Relaxed structures from a DFT study of P on O's site in SrBi2Ta2O9 (Cmc21)

They can include metastable forms and reference structures, such as a clean host or a free molecule. Learned potentials proposed many of the starting structures, and made any amorphous part.

A periodic cell (Bi36O161PSr18Ta36, charge +7), relaxed in r2SCAN with forces of up to 0.11 eV/Å left:
252
Lattice="12.5713 8.3291 0 12.5713 -8.3291 0 0 0 -16.6749" pbc="T T T"
Bi 7.379 -1.222 -16.534
Bi 17.595 -1.06 -16.436
Bi 17.601 4.349 -16.397
Bi 20.078 1.646 -16.327
Bi 7.589 4.543 -16.323
O 10.401 -2.684 -15.519
O 14.703 -2.715 -15.495
O 2.118 0.053 -15.508
O 22.997 0.076 -15.488
O 10.431 2.866 -15.53
O 14.748 2.863 -15.501
O 10.834 -5.511 -15.388
O 14.39 -5.522 -15.386
O 14.384 0.044 -15.382
O 10.802 0.082 -15.392
O 10.927 5.595 -15.398
O 14.261 5.598 -15.406
O 5.966 0.616 -15.317
O 6.201 -2.531 -15.21
O 18.783 -2.64 -15.14
O 18.836 0.152 -15.125
O 18.804 2.935 -15.099
O 6.095 2.918 -14.307
O 8.632 4.636 -14.176
O 12.615 -7.173 -14.09
O 12.552 -1.591 -14.116
P 5.546 1.492 -14.126
O 12.595 3.899 -14.06
O 16.514 4.637 -14.059
Ta 14.536 -6.965 -14.016
Sr 12.59 -4.156 -14
Ta 10.519 -1.406 -14.027
Ta 14.674 -1.35 -14.011
O 16.576 -1.273 -13.969
O 8.614 -0.908 -14.001
Sr 12.578 1.38 -14.025
Ta 22.949 1.426 -14.004
O 4.032 1.555 -13.965
O 21.128 1.786 -14.036
Ta 10.46 4.218 -14.032
Ta 14.603 4.167 -14.003
Sr 12.561 6.943 -13.981
Bi 17.304 -3.6 -13.67
Bi 7.579 -4.276 -13.469
Bi 4.833 -1.796 -13.538
Bi 20.158 -1.474 -13.48
Bi 8.431 1.19 -13.537
Bi 17.668 1.305 -13.527
O 6.209 0.868 -12.863
O 10.489 -2.857 -12.757
O 10.37 2.657 -12.809
O 14.59 -2.854 -12.749
O 2.086 -0.1 -12.741
O 23.034 -0.068 -12.742
O 14.721 2.699 -12.73
O 10.883 -5.615 -12.628
O 14.314 -5.62 -12.621
O 10.864 -0.029 -12.647
O 14.303 -0.037 -12.612
O 10.873 5.483 -12.612
O 14.262 5.505 -12.612
O 18.797 -2.795 -12.383
O 6.277 -2.816 -12.347
O 18.918 -0.008 -12.298
O 18.851 2.735 -12.32
O 16.565 -4.425 -11.453
O 8.619 -4.494 -11.395
O 3.945 -1.785 -11.353
O 21.184 -1.768 -11.366
O 8.668 0.994 -11.431
O 12.564 -3.959 -11.277
O 12.549 1.666 -11.343
O 12.557 7.191 -11.286
Sr 12.567 -6.924 -11.184
Ta 10.493 -4.173 -11.227
Ta 14.705 -4.174 -11.237
Sr 12.593 -1.422 -11.217
O 16.561 1.06 -11.24
Ta 10.606 1.398 -11.174
Ta 14.728 1.39 -11.22
Sr 12.583 4.195 -11.184
Ta 14.662 6.94 -11.217
Ta 10.493 6.951 -11.22
Bi 17.609 -1.157 -10.715
Bi 20.12 1.57 -10.744
Bi 17.614 4.334 -10.695
Bi 7.631 -1.27 -10.554
Bi 7.627 4.44 -10.623
Bi 4.891 1.58 -10.513
O 10.437 -2.677 -9.987
O 14.681 -2.68 -9.969
O 2.149 0.091 -9.965
O 10.448 2.89 -9.994
O 23.018 0.09 -9.945
O 14.646 2.863 -9.947
O 10.822 -5.497 -9.827
O 14.361 -5.487 -9.844
O 10.874 0.076 -9.828
O 14.245 0.065 -9.847
O 10.855 5.63 -9.836
O 14.269 5.617 -9.823
O 6.247 0.09 -9.621
O 6.289 2.916 -9.619
O 6.35 -2.711 -9.505
O 18.875 -2.612 -9.532
O 18.895 0.124 -9.519
O 18.858 2.871 -9.522
O 8.617 -1.036 -8.617
O 16.536 -0.997 -8.55
O 8.615 4.547 -8.63
O 12.615 -7.151 -8.545
O 12.539 -1.631 -8.536
Ta 14.696 -1.356 -8.466
O 3.98 1.724 -8.546
O 21.165 1.747 -8.466
O 12.539 3.944 -8.515
O 16.534 4.543 -8.533
Ta 10.432 -6.91 -8.433
Ta 14.627 -6.932 -8.422
Sr 12.595 -4.167 -8.43
Ta 10.536 -1.399 -8.424
Sr 12.601 1.412 -8.383
Ta 10.505 4.194 -8.432
Ta 14.682 4.194 -8.441
Sr 12.558 6.962 -8.408
Bi 7.569 -4.311 -7.95
Bi 17.613 1.274 -7.986
Bi 17.616 -4.224 -7.924
Bi 4.999 -1.552 -7.91
Bi 20.126 -1.461 -7.936
Bi 7.581 1.261 -7.926
O 10.45 -2.863 -7.178
O 14.665 -2.838 -7.193
O 2.117 -0.078 -7.179
O 23.069 -0.062 -7.165
O 10.431 2.695 -7.207
O 14.667 2.709 -7.173
O 10.886 -5.598 -7.057
O 10.841 -0.06 -7.061
O 14.277 -0.048 -7.064
O 14.268 5.505 -7.054
O 14.306 -5.602 -7.049
O 10.829 5.509 -7.046
O 6.313 -2.847 -6.755
O 18.869 -2.82 -6.769
O 6.264 -0.047 -6.778
O 18.876 -0.03 -6.761
O 6.31 2.706 -6.809
O 18.833 2.733 -6.751
O 16.549 -4.475 -5.813
O 3.96 -1.75 -5.792
O 8.602 1.037 -5.82
O 8.626 -4.555 -5.748
Ta 10.476 -4.178 -5.652
Ta 14.689 -4.138 -5.676
O 12.586 -3.932 -5.717
O 21.184 -1.722 -5.726
Ta 23.044 -1.375 -5.65
O 16.535 1.018 -5.745
Ta 10.474 1.394 -5.665
Ta 14.685 1.384 -5.669
O 12.551 1.627 -5.741
Ta 14.668 6.933 -5.665
O 12.579 7.189 -5.722
Sr 12.56 -6.932 -5.648
Sr 12.578 -1.386 -5.627
Sr 12.577 4.166 -5.637
Bi 5.09 1.59 -5.273
Bi 17.625 4.303 -5.25
Bi 7.558 -1.196 -5.186
Bi 17.578 -1.151 -5.198
Bi 20.129 1.578 -5.226
Bi 7.608 4.392 -5.195
O 10.446 -2.691 -4.391
O 14.704 -2.684 -4.394
O 2.134 0.087 -4.39
O 23.02 0.094 -4.372
O 10.438 2.873 -4.414
O 14.701 2.863 -4.394
O 10.869 -5.501 -4.266
O 14.352 -5.493 -4.272
O 10.819 0.064 -4.28
O 14.28 0.068 -4.282
O 10.872 5.616 -4.282
O 14.305 5.618 -4.274
O 6.304 -2.698 -4.017
O 18.88 -2.641 -3.994
O 6.289 0.133 -4.037
O 18.896 0.094 -3.981
O 6.294 2.93 -4.041
O 18.846 2.864 -4.002
O 12.569 -7.179 -2.954
O 12.57 -1.595 -2.982
O 16.538 -0.995 -2.986
O 21.169 1.814 -2.964
O 12.583 3.943 -2.983
O 8.615 4.56 -3.006
Ta 10.436 -6.91 -2.879
Ta 14.587 -6.923 -2.911
Sr 12.572 -4.12 -2.882
Ta 10.466 -1.36 -2.885
Ta 14.676 -1.347 -2.892
O 8.603 -0.987 -2.924
Sr 12.568 1.405 -2.879
Ta 10.469 4.198 -2.896
Ta 14.663 4.186 -2.898
O 16.534 4.574 -2.917
Sr 12.561 6.944 -2.879
O 3.943 1.693 -2.721
Bi 4.95 -1.643 -2.567
Bi 7.577 -4.333 -2.472
Bi 17.66 -4.137 -2.547
Bi 20.137 -1.467 -2.502
Bi 7.564 1.271 -2.479
Bi 17.605 1.284 -2.466
O 10.499 -2.843 -1.607
O 14.648 -2.823 -1.607
O 2.055 -0.051 -1.591
O 22.958 -0.062 -1.594
O 10.51 2.714 -1.63
O 14.681 2.717 -1.611
O 10.878 -5.592 -1.498
O 14.228 -5.593 -1.492
O 10.896 -0.038 -1.502
O 14.286 -0.035 -1.499
O 10.857 5.517 -1.508
O 14.234 5.512 -1.506
O 18.869 -2.772 -1.267
O 6.181 -0.036 -1.309
O 6.21 2.704 -1.316
O 6.338 -2.771 -1.242
O 18.914 -0.006 -1.238
O 18.818 2.777 -1.226
Bi 4.573 1.518 -0.572
O 16.511 -4.568 -0.315
O 3.936 -1.744 -0.296
O 8.607 1.031 -0.301
O 16.548 1.034 -0.257
O 8.608 -4.506 -0.24
O 12.52 7.201 -0.176
Sr 12.559 -6.933 -0.107
Ta 10.459 -4.174 -0.119
Ta 14.656 -4.154 -0.131
O 12.578 -3.939 -0.106
O 21.201 -1.904 -0.114
Sr 12.58 -1.38 -0.118
Ta 10.441 1.382 -0.141
Ta 14.677 1.406 -0.129
O 12.608 1.607 -0.123
Sr 12.556 4.14 -0.122
Ta 10.511 6.945 -0.105
Ta 14.671 6.911 -0.126

A periodic cell (Bi36O161PSr18Ta36, charge +6, atomic moments summing to 0.6 μB), relaxed in r2SCAN:
252
Lattice="12.5713 8.3291 0 12.5713 -8.3291 0 0 0 -16.6749" pbc="T T T"
Bi 17.588 -1.05 -16.459
Bi 20.026 1.652 -16.371
Bi 7.547 4.575 -16.333
Bi 17.532 4.417 -16.24
O 10.461 -2.712 -15.48
O 14.784 -2.721 -15.5
O 2.242 0.069 -15.494
O 23.002 0.07 -15.462
O 10.485 2.849 -15.502
O 14.731 2.866 -15.506
O 10.812 -5.54 -15.38
O 14.553 -5.536 -15.381
O 10.84 0.049 -15.394
O 14.418 0.048 -15.384
O 10.892 5.588 -15.391
O 14.275 5.607 -15.405
O 5.321 2.957 -15.295
O 6.247 -2.451 -15.23
O 18.792 -2.592 -15.112
O 18.825 0.171 -15.147
O 18.807 2.937 -15.085
O 5.76 0.558 -14.743
P 5.199 1.88 -14.222
O 8.608 4.599 -14.169
O 12.665 -7.194 -14.082
O 12.607 -1.61 -14.127
O 16.547 4.588 -14.145
Ta 14.508 -6.978 -14.024
Sr 12.593 -4.15 -13.986
Ta 10.516 -1.382 -14.013
Ta 14.63 -1.338 -14.009
O 8.627 -1.033 -13.981
Sr 12.584 1.421 -14.023
Ta 22.905 1.425 -13.988
O 21.099 1.748 -13.958
O 12.601 3.94 -14.04
Ta 10.436 4.172 -14.009
Ta 14.666 4.182 -14.002
Sr 12.548 6.883 -13.98
O 16.58 -1.276 -13.894
Bi 17.241 -3.433 -13.563
Bi 7.586 -4.307 -13.452
Bi 20.18 -1.447 -13.482
Bi 17.657 1.294 -13.511
Bi 4.998 -1.599 -13.395
Bi 7.923 0.899 -13.311
O 5.798 2.406 -12.917
O 14.61 -2.864 -12.755
O 2.306 -0.06 -12.751
O 10.55 -2.846 -12.731
O 23.068 -0.061 -12.737
O 10.398 2.681 -12.749
O 14.729 2.713 -12.723
O 10.909 -5.624 -12.636
O 14.446 -5.629 -12.625
O 10.909 -0.045 -12.633
O 14.303 -0.03 -12.61
O 10.862 5.494 -12.614
O 14.331 5.525 -12.616
O 18.845 -2.739 -12.35
O 6.295 -2.928 -12.284
O 6.407 -0.207 -12.253
O 18.924 -0.01 -12.305
O 18.852 2.704 -12.312
O 8.651 -4.52 -11.399
O 16.582 -4.242 -11.348
O 12.584 -3.983 -11.296
O 3.988 -1.778 -11.255
O 21.208 -1.733 -11.346
O 8.683 0.936 -11.301
O 12.571 1.661 -11.323
O 12.62 7.215 -11.35
Sr 12.583 -6.91 -11.154
Ta 10.518 -4.167 -11.223
Ta 14.727 -4.152 -11.204
Ta 2.127 -1.382 -11.211
Sr 12.596 -1.415 -11.185
O 16.562 1.059 -11.245
Ta 10.594 1.396 -11.2
Ta 14.723 1.399 -11.21
Sr 12.606 4.19 -11.215
Ta 10.51 6.946 -11.228
Bi 20.126 1.552 -10.753
Bi 7.569 -1.329 -10.652
Bi 17.599 -1.163 -10.684
Bi 17.578 4.291 -10.697
Bi 7.61 4.424 -10.648
Bi 4.978 1.467 -10.524
O 14.633 -2.661 -9.952
O 2.141 0.104 -9.966
O 10.469 2.866 -9.967
O 10.475 -2.701 -9.943
O 23.073 0.085 -9.941
O 14.67 2.879 -9.947
O 10.912 5.633 -9.852
O 10.852 -5.502 -9.831
O 14.369 -5.481 -9.831
O 10.903 0.059 -9.824
O 14.267 0.082 -9.835
O 14.288 5.629 -9.823
O 6.325 2.871 -9.646
O 6.279 -2.729 -9.498
O 18.872 -2.639 -9.525
O 6.263 0.03 -9.485
O 18.901 0.116 -9.515
O 18.861 2.859 -9.538
O 8.641 4.573 -8.663
O 16.532 -0.994 -8.552
O 12.624 -7.146 -8.526
O 12.577 -1.609 -8.493
O 8.636 -1.001 -8.493
O 3.997 1.708 -8.549
O 21.182 1.755 -8.487
O 12.552 3.943 -8.521
O 16.532 4.531 -8.489
Ta 10.448 -6.908 -8.434
Ta 14.654 -6.924 -8.419
Sr 12.592 -4.143 -8.418
Ta 10.502 -1.366 -8.423
Ta 14.671 -1.348 -8.442
Sr 12.597 1.409 -8.391
Ta 10.522 4.194 -8.446
Ta 14.679 4.201 -8.432
Sr 12.573 6.977 -8.409
Bi 7.562 -4.315 -7.965
Bi 17.634 -4.27 -7.959
Bi 17.605 1.263 -7.986
Bi 5.015 -1.554 -7.944
Bi 20.144 -1.485 -7.945
Bi 7.629 1.191 -7.949
O 14.685 -2.834 -7.174
O 2.132 -0.077 -7.172
O 23.069 -0.047 -7.157
O 10.446 2.727 -7.177
O 14.654 2.714 -7.167
O 10.889 -5.585 -7.062
O 10.481 -2.835 -7.145
O 10.88 -0.028 -7.051
O 10.843 5.52 -7.062
O 14.313 -5.594 -7.047
O 14.287 -0.032 -7.046
O 14.26 5.513 -7.049
O 6.326 -2.835 -6.751
O 18.88 -2.845 -6.784
O 18.878 -0.045 -6.765
O 6.334 2.686 -6.835
O 18.838 2.724 -6.774
O 6.283 -0.067 -6.733
O 8.624 -4.554 -5.767
O 16.556 -4.491 -5.814
O 21.193 -1.722 -5.765
O 8.614 1.026 -5.817
O 16.543 1.028 -5.751
Sr 12.562 -6.924 -5.655
Ta 10.474 -4.169 -5.66
Ta 14.703 -4.141 -5.673
O 12.588 -3.927 -5.702
O 3.952 -1.778 -5.741
Ta 2.101 -1.39 -5.659
Ta 23.053 -1.378 -5.656
Ta 10.474 1.396 -5.66
Ta 14.693 1.399 -5.664
O 12.559 1.63 -5.695
O 12.571 7.203 -5.729
Sr 12.571 -1.378 -5.64
Sr 12.566 4.167 -5.638
Bi 5.128 1.574 -5.299
Bi 17.585 4.332 -5.262
Bi 7.541 -1.219 -5.206
Bi 17.597 -1.161 -5.218
Bi 20.121 1.575 -5.25
Bi 7.628 4.367 -5.238
O 14.711 -2.693 -4.379
O 2.118 0.084 -4.379
O 23.001 0.079 -4.36
O 10.432 2.868 -4.386
O 14.714 2.876 -4.39
O 10.86 -5.508 -4.273
O 14.341 -5.495 -4.271
O 10.425 -2.717 -4.348
O 10.775 0.058 -4.265
O 14.304 0.073 -4.275
O 10.868 5.611 -4.283
O 14.26 5.622 -4.276
O 6.332 2.922 -4.095
O 6.289 -2.706 -4.03
O 18.929 -2.623 -4.042
O 6.305 0.113 -3.997
O 18.891 0.096 -3.987
O 18.827 2.861 -4.027
O 12.548 -7.182 -2.964
O 12.559 -1.567 -3.014
O 16.546 -1.044 -2.959
O 21.163 1.799 -2.978
O 12.579 3.936 -2.976
O 8.623 4.583 -2.99
O 16.515 4.62 -2.975
Ta 10.433 -6.914 -2.886
Ta 14.578 -6.912 -2.905
Sr 12.557 -4.11 -2.906
Ta 10.477 -1.362 -2.874
Ta 14.678 -1.336 -2.899
Sr 12.562 1.403 -2.879
Ta 10.469 4.196 -2.882
Ta 14.651 4.206 -2.9
Sr 12.552 6.954 -2.876
O 8.603 -1.044 -2.794
O 3.925 1.723 -2.733
Bi 17.66 -4.123 -2.636
Bi 4.953 -1.624 -2.558
Bi 7.551 -4.356 -2.528
Bi 20.151 -1.475 -2.522
Bi 17.601 1.292 -2.48
Bi 7.592 1.229 -2.437
O 10.588 -2.822 -1.553
O 14.535 -2.79 -1.593
O 2.044 -0.042 -1.58
O 22.982 -0.042 -1.567
O 10.505 2.728 -1.596
O 14.695 2.734 -1.613
O 10.856 -5.573 -1.497
O 14.158 -5.605 -1.497
O 10.904 -0.023 -1.493
O 14.289 -0.021 -1.506
O 10.878 5.534 -1.5
O 14.221 5.524 -1.504
O 6.223 2.72 -1.402
O 6.335 -2.802 -1.298
O 18.85 -2.758 -1.292
O 18.834 2.735 -1.27
O 6.24 -0.054 -1.209
O 18.916 -0.003 -1.237
O 16.437 -4.533 -0.62
Bi 4.575 1.632 -0.587
O 3.929 -1.781 -0.325
O 8.614 1.027 -0.263
O 16.554 1.034 -0.269
O 8.591 -4.406 -0.228
Ta 14.631 -4.136 -0.15
Sr 12.521 -6.934 -0.132
Ta 10.446 -4.175 -0.104
O 21.194 -1.888 -0.127
Sr 12.583 -1.385 -0.128
Ta 10.441 1.374 -0.117
Ta 14.681 1.42 -0.14
O 12.626 1.601 -0.121
Sr 12.559 4.139 -0.09
Ta 10.509 6.934 -0.085
Ta 14.678 6.92 -0.123
O 12.538 7.215 -0.119
O 12.606 -3.989 -0.024
Bi 7.52 -1.436 -0.035

A periodic cell (Bi16O71PSr8Ta16, charge +7), relaxed in HSE06 with forces of up to 0.19 eV/Å left:
112
Lattice="0 0 -11.1166 0 11.1055 -5.5583 12.5713 -2.7764 0" pbc="T T T"
O 10.452 8.383 -15.478
O 1.73 8.339 -15.409
O 6.191 8.624 -15.137
O 8.647 4.532 -14.132
O 0.039 6.695 -14.087
Ta 10.513 4.175 -13.969
Ta 2.042 6.922 -13.987
O 3.955 7.401 -14.033
Sr 0.014 9.679 -13.978
Bi 5.093 4.253 -13.509
Bi 4.809 9.314 -13.481
Bi 7.626 6.864 -13.41
O 10.538 2.686 -12.734
O 2.111 5.465 -12.712
O 10.426 8.227 -12.721
O 1.696 2.678 -12.621
O 10.895 5.481 -12.616
O 1.691 8.26 -12.613
O 6.178 2.667 -12.402
O 6.36 5.519 -12.31
O 6.267 8.269 -12.339
Bi 4.562 1.495 -11.66
O 8.641 1.035 -11.434
O 3.939 3.703 -11.449
O 0.04 4.335 -11.262
O 8.657 6.396 -11.261
O 12.551 7.16 -11.258
O 3.935 9.29 -11.324
Sr -0.001 1.37 -11.187
Ta 10.488 1.363 -11.221
Ta 2.083 4.146 -11.208
Sr 0.014 6.89 -11.197
Ta 10.556 6.921 -11.189
Ta 2.089 9.679 -11.211
Bi 7.36 -1.178 -10.863
Bi 5.064 7.158 -10.736
Bi 7.679 4.518 -10.644
O 2.101 0.021 -9.916
O 10.456 2.809 -9.942
O 2.16 5.562 -9.917
O 10.423 8.373 -9.939
O 10.835 0.019 -9.837
O 5.941 0.679 -9.776
O 1.812 2.754 -9.83
O 10.926 5.562 -9.841
O 1.731 8.326 -9.834
O 6.267 5.639 -9.523
O 6.32 8.406 -9.514
O 6.067 2.918 -8.638
O 8.685 4.627 -8.587
O 0.024 1.135 -8.496
P 5.528 1.483 -8.524
O 0.019 6.666 -8.505
Ta 10.466 -1.408 -8.426
O 8.624 -0.878 -8.427
Ta 1.97 1.353 -8.421
O 4.008 1.531 -8.397
Sr 0.029 4.154 -8.434
Ta 10.531 4.185 -8.433
Ta 2.061 6.954 -8.43
O 3.992 7.181 -8.437
Sr 0.011 9.686 -8.403
Bi 4.778 4.698 -8.033
Bi 4.975 9.409 -7.964
Bi 8.419 1.212 -7.903
Bi 7.681 6.77 -7.825
O 6.184 0.813 -7.294
O 2.056 -0.116 -7.152
O 10.416 2.629 -7.219
O 2.094 5.459 -7.161
O 10.464 8.229 -7.168
O 10.898 -0.063 -7.091
O 1.743 2.699 -7.059
O 1.708 8.27 -7.068
O 10.895 5.459 -7.04
O 6.248 5.539 -6.776
O 6.379 8.328 -6.695
O 8.705 0.975 -5.859
O 4.019 3.878 -5.897
O 8.655 6.521 -5.781
O 3.942 9.351 -5.822
Ta 2.196 4.143 -5.67
O 0.011 4.373 -5.72
O 12.557 7.156 -5.723
Sr 0.015 1.368 -5.648
Ta 10.637 1.375 -5.586
Sr 0.046 6.924 -5.635
Ta 10.541 6.909 -5.627
Ta 2.095 9.684 -5.642
Bi 5.043 7.184 -5.139
Bi 7.637 4.46 -5.008
Bi 7.625 -1.234 -4.932
Bi 4.909 1.575 -4.842
O 2.127 0.024 -4.372
O 10.497 2.833 -4.383
O 2.171 5.584 -4.361
O 10.875 0.01 -4.272
O 1.819 2.779 -4.301
O 10.881 5.57 -4.275
O 6.284 0.134 -4.035
O 6.227 2.992 -4.015
O 6.371 5.808 -3.935
O 12.57 -1.657 -2.996
O 8.611 -1.039 -3.006
Ta 1.973 1.361 -2.885
Ta 10.489 -1.408 -2.846
O 3.97 1.616 -2.828
Sr 0.041 4.16 -2.836
Bi 7.588 1.318 -2.315
O 2.07 -0.071 -1.582
O 10.889 -0.087 -1.511
O 6.199 -0.051 -1.28

A periodic cell (Bi16O71PSr8Ta16, charge +6, net moment 1 μB), relaxed in HSE06:
112
Lattice="0 0 -11.1166 0 11.1055 -5.5583 12.5713 -2.7764 0" pbc="T T T"
O 10.498 8.357 -15.451
O 1.731 8.354 -15.41
O 6.253 8.674 -15.184
O 8.644 4.545 -14.154
O 12.541 3.981 -14.098
O 3.957 7.245 -14.108
Ta 10.519 4.157 -13.972
Sr 12.538 6.858 -14
Ta 2.08 6.963 -14.007
Bi 5.118 4.266 -13.708
Bi 7.681 6.792 -13.429
Bi 5.045 9.525 -13.384
O 10.532 2.7 -12.686
O 1.964 5.524 -12.708
O 10.449 8.241 -12.7
O 1.638 2.673 -12.633
O 10.863 5.5 -12.626
O 1.7 8.297 -12.634
O 6.177 2.678 -12.542
O 6.367 5.459 -12.369
O 6.318 8.153 -12.304
O 3.85 3.795 -11.769
Bi 4.513 1.701 -11.698
O 8.637 1.009 -11.374
O 8.657 6.37 -11.272
O 3.962 9.294 -11.294
O -0.001 9.953 -11.285
Sr 12.533 -1.412 -11.249
Ta 10.459 1.344 -11.205
Ta 2.037 4.183 -11.25
O 0.047 4.312 -11.199
Sr 0.006 6.897 -11.228
Ta 10.555 6.912 -11.182
Ta 2.126 9.697 -11.237
Bi 7.526 -1.422 -11.066
Bi 5.019 7.134 -10.794
Bi 7.599 4.508 -10.725
O 2.215 0.045 -9.921
O 10.486 2.793 -9.915
O 2.188 5.562 -9.931
O 10.411 8.349 -9.905
O 10.849 -0.026 -9.837
O 1.947 2.749 -9.847
O 10.934 5.556 -9.85
O 1.776 8.333 -9.848
O 5.213 2.888 -9.748
O 6.254 5.649 -9.555
O 6.202 8.402 -9.547
O 5.725 0.515 -9.173
P 5.122 1.82 -8.669
O 8.657 4.599 -8.595
O 0.068 1.117 -8.494
Ta 1.906 1.344 -8.453
O 0.03 6.665 -8.527
Ta 10.4 -1.402 -8.432
O 8.577 -1.011 -8.433
Sr -0.001 4.168 -8.437
Ta 10.478 4.157 -8.44
Ta 2.011 6.965 -8.44
O 3.986 7.046 -8.351
Sr 0.003 9.703 -8.419
Bi 4.997 9.483 -7.954
Bi 4.67 4.876 -7.919
Bi 7.669 6.751 -7.934
Bi 7.869 0.925 -7.719
O 5.701 2.362 -7.367
O 2.236 -0.081 -7.182
O 10.449 2.69 -7.158
O 2.049 5.446 -7.18
O 10.881 -0.084 -7.104
O 1.861 2.692 -7.084
O 10.899 5.49 -7.076
O 1.699 8.277 -7.077
O 10.557 8.281 -7.133
O 6.31 5.553 -6.798
O 6.399 8.309 -6.788
O 6.407 -0.228 -6.678
O 8.679 0.939 -5.774
O 12.554 1.549 -5.758
O 3.986 4.088 -5.762
O 8.66 6.626 -5.839
O 3.935 9.283 -5.828
Ta 10.541 6.913 -5.661
Ta 2.11 9.7 -5.655
O 0.027 9.938 -5.691
Sr 12.558 -1.388 -5.627
Ta 10.578 1.379 -5.634
Ta 2.147 4.167 -5.649
Sr 0.012 6.92 -5.638
Bi 7.671 4.48 -5.075
Bi 4.999 7.242 -5.057
Bi 7.521 -1.283 -5.036
Bi 4.967 1.516 -4.899
O 2.13 0.037 -4.399
O 10.487 2.785 -4.353
O 2.009 5.599 -4.356
O 10.851 -0.01 -4.283
O 1.776 2.787 -4.315
O 10.834 5.559 -4.314
O 6.294 2.971 -4.171
O 6.419 5.811 -3.969
O 6.265 0.092 -3.896
O 0.016 1.114 -3.015
Ta 10.446 -1.374 -2.861
Ta 1.967 1.373 -2.904
O 3.951 1.69 -2.882
Sr 0.007 4.191 -2.878
O 8.605 -1.042 -2.807
Bi 7.605 1.217 -2.323
O 2.102 -0.072 -1.597
O 10.913 -0.043 -1.517
O 6.265 -0.106 -1.169

A periodic cell (Bi16O71PSr8Ta16, charge +5), relaxed in HSE06:
112
Lattice="0 0 -11.1166 0 11.1055 -5.5583 12.5713 -2.7764 0" pbc="T T T"
O 10.504 8.365 -15.456
O 1.721 8.362 -15.412
O 6.248 8.67 -15.185
O 8.652 4.547 -14.15
O 12.543 3.972 -14.102
O 3.953 7.22 -14.14
Ta 10.529 4.162 -13.978
Sr 12.556 6.902 -13.999
Ta 2.076 6.965 -14.012
Bi 5.112 4.241 -13.695
Bi 7.675 6.794 -13.417
Bi 5.053 9.54 -13.406
O 10.528 2.702 -12.694
O 1.974 5.516 -12.727
O 10.44 8.251 -12.705
O 1.637 2.679 -12.634
O 10.874 5.507 -12.634
O 1.707 8.292 -12.633
O 6.185 2.679 -12.518
O 6.374 5.447 -12.37
O 6.328 8.155 -12.305
O 3.864 3.81 -11.746
Bi 4.553 1.743 -11.571
O 8.644 0.999 -11.368
Ta 2.033 4.184 -11.252
O 8.662 6.361 -11.272
O 12.566 7.183 -11.288
O 3.96 9.291 -11.259
Sr 12.559 -1.406 -11.219
Ta 10.464 1.348 -11.209
O 0.046 4.328 -11.208
Sr 0.012 6.902 -11.222
Ta 10.558 6.92 -11.189
Ta 2.129 9.694 -11.225
Bi 7.547 -1.438 -11.057
Bi 5.019 7.151 -10.774
Bi 7.603 4.494 -10.726
O 2.201 0.042 -9.934
O 1.946 2.764 -9.859
O 10.483 2.803 -9.929
O 2.178 5.576 -9.949
O 10.942 5.565 -9.856
O 10.407 8.35 -9.908
O 10.864 -0.013 -9.842
O 1.756 8.336 -9.845
O 5.187 2.792 -9.693
O 6.253 5.62 -9.549
O 6.226 8.406 -9.546
O 5.678 0.473 -9.075
P 4.858 1.722 -8.575
O 8.67 4.602 -8.603
O 8.586 -0.973 -8.469
O 0.095 1.145 -8.497
O 0.029 6.659 -8.533
Ta 10.407 -1.381 -8.436
Ta 1.996 1.353 -8.44
Sr 0.014 4.151 -8.431
Ta 10.499 4.16 -8.447
Ta 2.038 6.958 -8.439
O 3.986 7.058 -8.393
Sr 0.012 9.714 -8.423
Bi 4.728 4.764 -7.923
Bi 7.679 6.734 -7.933
Bi 5.019 9.493 -7.949
Bi 7.749 0.976 -7.781
O 5.636 2.345 -7.35
O 2.217 -0.099 -7.179
O 10.461 2.703 -7.163
O 2.055 5.441 -7.19
O 10.88 -0.076 -7.099
O 1.867 2.698 -7.075
O 10.904 5.499 -7.082
O 1.699 8.27 -7.078
O 10.548 8.282 -7.138
O 6.333 5.511 -6.803
O 6.409 8.294 -6.787
O 6.394 -0.24 -6.662
O 8.653 0.979 -5.813
O 12.548 1.555 -5.763
O 8.666 6.626 -5.842
O 3.936 9.273 -5.829
Ta 10.542 1.381 -5.652
O 3.981 4.069 -5.739
Ta 10.55 6.921 -5.663
Ta 2.113 9.7 -5.662
O 0.027 9.943 -5.707
Sr 12.568 -1.378 -5.644
Ta 2.136 4.17 -5.649
Sr 0.007 6.913 -5.649
Bi 7.688 4.472 -5.063
Bi 4.999 7.224 -5.061
Bi 7.536 -1.258 -5.044
Bi 4.969 1.541 -4.935
O 2.122 0.043 -4.401
O 10.479 2.793 -4.362
O 2.001 5.611 -4.372
O 10.833 -0.003 -4.295
O 1.755 2.797 -4.316
O 10.845 5.567 -4.316
O 6.304 2.971 -4.166
O 6.423 5.806 -3.973
O 6.271 0.099 -3.894
O 0.013 1.125 -3.02
Ta 10.467 -1.37 -2.864
Ta 1.999 1.384 -2.901
O 3.936 1.734 -2.922
Sr 0.004 4.184 -2.894
O 8.621 -1.025 -2.805
Bi 7.6 1.202 -2.322
O 2.106 -0.077 -1.61
O 10.924 -0.039 -1.515
O 6.284 -0.122 -1.152
